Computed values

According to r²SCAN+rVV10, SiS2-type BeI₂ has a V/N of 34 A^3/atom. As measured, BeI2 (Ibam) has a volume of 34.29 Å³/atom (diffraction).

According to r²SCAN+rVV10, C₁₃H₁₂N₂O₂ (space group Cc, no. 9) has a V/N of 9 A^3/atom.

According to r²SCAN, K₂Cr₂HAsO₁₀ (space group P3₂21, no. 154) has a V/N of 15 A^3/atom. When K2Cr2HAsO10 (P31) is measured, the volume is 15.61 Å³/atom (296 K, diffraction).

According to r²SCAN+U, Sr₈Cr₃RuO₁₆ (space group I422, no. 97) has a V/N of 13 A^3/atom.

According to r²SCAN, Sc₂FeGeSi (space group C2/m, no. 12) has a V/N of 17 A^3/atom.

At the r²SCAN level, Li₃Np₂ZrS₆ (space group C2/m, no. 12) shows a V/N of 20 A^3/atom.

At the r²SCAN level, Ca₃As₂F (space group C2/c, no. 15) shows a V/N of 24 A^3/atom.

According to r²SCAN+rVV10, C₉H₁₄N₂O₄Pt (space group P-1, no. 2) has a V/N of 8 A^3/atom.

According to r²SCAN+rVV10, Cs₂RbTlCl₄ (space group P2/m, no. 10) has a V/N of 37 A^3/atom.

At the r²SCAN+U level, SrBi₄Fe₄TiO₁₅ (space group Cm, no. 8) shows a V/N of 14 A^3/atom.

According to r²SCAN, TiV₆Fe₂ (space group C2/m, no. 12) has a V/N of 13 A^3/atom.

According to r²SCAN, PdAg₂Al₆ (space group Immm, no. 71) has a V/N of 18 A^3/atom.

At the r²SCAN+rVV10 level, SrLaCuTeS₂ (space group Cmcm, no. 63) shows a V/N of 28 A^3/atom.

According to r²SCAN+U, ErFeO₃ (space group Pnma, no. 62) has a V/N of 11 A^3/atom. Measurements on it find a volume of 11.15 Å³/atom (diffraction).

At the r²SCAN level, La₆Ag₂Al (space group Immm, no. 71) shows a V/N of 32 A^3/atom.

At the r²SCAN level, YCoSi (space group P4/nmm, no. 129) shows a V/N of 18 A^3/atom.

According to r²SCAN, Ca₂Pd₅Au₂In (space group P4/mbm, no. 127) has a V/N of 19 A^3/atom.

At the r²SCAN level, Hf3TaZn2 (space group P4/mmm) shows a V/N of 19 A^3/atom.

At the r²SCAN level, YZrFe₄Si₄ (space group P4/mmm, no. 123) shows a V/N of 15 A^3/atom.

At the r²SCAN level, SrTi(PO₄)₂ (space group C2/c, no. 15) shows a V/N of 13 A^3/atom. Measurements on it find a volume of 12.90 Å³/atom (293 K, diffraction).

At the r²SCAN level, ScZr₆Zn₂ (space group C2/m, no. 12) shows a V/N of 21 A^3/atom.

According to r²SCAN, La₂Cu₄SnGe₃ (space group P-4m2, no. 115) has a V/N of 19 A^3/atom.

At the r²SCAN level, Hf4Pd15In (space group P4/mmm) shows a V/N of 16 A^3/atom.

According to r²SCAN+U, TiV(PO₄)₂ (space group P1, no. 1) has a V/N of 12 A^3/atom.